Simulation summary

vanadium(IV) oxybromide (VOBr₂) (Imm2) by r2SCANh → band gap by r2SCANh 2.24 eV, excess of the least direct gap over the band gap by r2SCANh 0.01 eV
stannite copper iron tin sulphide by r2SCANh → band gap by r2SCANh 1.36 eV, excess of the least direct gap over the band gap by r2SCANh 0.06 eV [lab value: band gap = 1.39 eV (tetragonal stannite, powder, UV-Vis-NIR absorption)]
manganese(II) orthovanadate (Mn₃V₂O₈) (R3̄m) by r2SCANh → band gap by r2SCANh 2.56 eV, excess of the least direct gap over the band gap by r2SCANh 0.11 eV
CrMoO₄ (I4₁md) by r2SCANh → band gap by r2SCANh 1.26 eV, excess of the least direct gap over the band gap by r2SCANh 0.28 eV